DFT results

ordered Hf₀.₅Zr₀.₅ in R3̄m / GGA-PBEsol / volume 22 Å³/atom
PdNiGe2 in P21/m, (010) surface, 3.5 Å film / PET-OMat-S (machine-learned potential) / surface formation energy 0.9 J/m^2
Ta3NbS8 in P-3m1, sheet, 3 layers / r2SCAN+SOC (remark: doubtful) / N(E) within ~0.2 eV of E_F 0.490 states/eV per atom
rhombohedral aluminium carbide / LAK (remark: doubtful: it includes the strain energy of another functional's geometry) / ΔH_f -0.2 eV atom⁻¹; vs experiment: formation enthalpy -207.3 kJ/mol (298 K, solution calorimetry in hydrochloric acid)
CaZn₂Sb₂ in P3̄m1, In on the Zn site, 1 in 12 / r2SCAN+SOC (remark: doubtful: it includes the strain energy of another functional's geometry) / substitution energy 0.8 eV
Ge5Si7 in P3m1, P substituting for Si (site 4 of 7), 1 in 21 / GGA-PBE / substitution energy 0.4 eV
GeCrTe₃, free-standing 2D crystal / PET-OMat-S (machine-learned potential) / ΔH_f -0.2 eV atom⁻¹
RbRu₂Ge₂(010) in Fddd, 5.3 Å film / GGA-PBE / electron work function 3.0 eV
Nb₂RhGa(110) in Pmmm, 11.6 Å film / GGA-PBE / electron work function 4.6 eV
Sn₄Ge₂SeTe₅ in P3m1, neutral antisite Ge on the Te sublattice (site 1 of 5), 36-atom cell, from the pure elements / GGA-PBE / defect formation energy 1.5 eV
WMoSTe3 in P3m1, Sc substituting for Mo, 1 in 4 / DFT-LDA / theoretical gap between the highest occupied and lowest unoccupied levels 0.000 eV
hexagonal lanthanum(III) chloride(0001), 6.6 Å film / HSE06@PBE / theoretical min. direct gap 6.458 eV; vs experiment: bulk LaCl3 (P63/m): band gap 7.0 eV
ordered PdSi₀.₂₅Ge₀.₇₅ in P2₁/m / optB86b-vdW / N(E) within ~0.4 eV of E_F 0.275 states/eV per atom
TiSiC₂ in R3m / GGA-PBEsol / arithmetic mean of the Voigt and Reuss shear moduli 64.46 GPa / Hill-averaged Young's modulus 173.7 GPa / C11 348.7 GPa / C12 112.9 GPa
GaSe, neutral Ga vacancy in a sheet, 64-atom cell / GGA-PBE / separation of the outermost nuclei along the surface normal 5.154 angstrom / mean outward relaxation of the nearest neighbours around the defect -0.284 angstrom / maximum host-atom displacement 1.313 angstrom
ordered Sn₀.₅Ge₀.₅O₂(001) in P4̄2₁m, 6.1 Å film / GGA-PBEsol (remark: doubtful) / surface formation energy 1.2 J/m^2
MnS in R-3m / GGA-PBE / largest atomic spin magnetic moment 3.994 μB; vs experiment: MnS (α, Fm-3m): ordered moment 5 μB (for Mn, low temperature, neutron diffraction)
MoSeTe in C2/m / optB86b-vdW (remark: doubtful: it includes the strain energy of another functional's geometry) / ΔH_f -0.5 eV atom⁻¹
HfTiMo2C4 in C2/m / GGA-PBE / compression modulus 282 GPa
AuFeTe₂(101̄0) in P3̄m1, 10.7 Å film / GGA-PBEsol (remark: doubtful) / average nearest-neighbour interatomic distance 2.607 angstrom / geometric slab thickness excluding atomic radii 9.376 angstrom / shortest nearest-neighbor distance 2.523 angstrom
AuCuAl₄(110) in Cmme, 4.4 Å film / r2SCAN meta-GGA (remark: doubtful) / Fermi-level density of states 0.703 states/eV per atom
ordered Cs₀.₅Rb₀.₅O in Imm2 / GGA-PBEsol / theoretical band gap 1.8 eV
ordered Si₂.₅Ge₀.₅C₂ in Cm, neutral Si vacancy (site 4 of 5), 30-atom cell / r2SCAN meta-GGA / mean outward relaxation of the nearest neighbours around the defect 0.356 angstrom / maximum host-atom displacement 0.852 angstrom
Si₃C(112̄0) in P3m1, 3.4 Å film / PBE+D3(BJ) / ionization potential (IP) 4.7 eV
ordered W₀.₅Mo₀.₅S₁.₅Se₀.₅ in P3m1, neutral antisite S on the Mo sublattice, 24-atom cell / PBE+D3(BJ) (remark: doubtful) / total spin magnetic moment of the cell 0.128 μB / largest atomic spin magnetic moment 0.014 μB
corundum-type titanium sesquioxide in R3̄c / SevenNet-0 (machine-learned potential) / volume 11 Å³/atom; vs experiment: volume 10.53 Å³/atom (diffraction)
chalcopyrite copper gallium disulfide in I4̄2d / GGA-PBE / theoretical band gap 0.7 eV; vs experiment: band gap 2.44 eV (chalcopyrite)
Al4N3P in P3m1, Ge substituting for P, 1 in 4 / PBE+D3 / N(E) within ~0.4 eV of E_F 0.117 states/eV per atom
ZrTi2N3 in Immm, (001) surface, 18.6 Å film / GGA-PBEsol (remark: doubtful: it includes the strain energy of another functional's geometry) / surface formation energy 3.1 J/m^2
wurtzite boron phosphide(101̄0), 11.0 Å film / GGA-PBEsol / ionization potential (IP) 5.0 eV
Al₃P₂As(112̄0) in P3m1, 5.9 Å film / PBE+D3 (remark: doubtful: it includes the strain energy of another functional's geometry) / surface formation energy 1.1 J/m^2
MoCoSi in F4̄3m, Pb on the Mo site, 1 in 8 / GGA-PBEsol / substitution energy 0.6 eV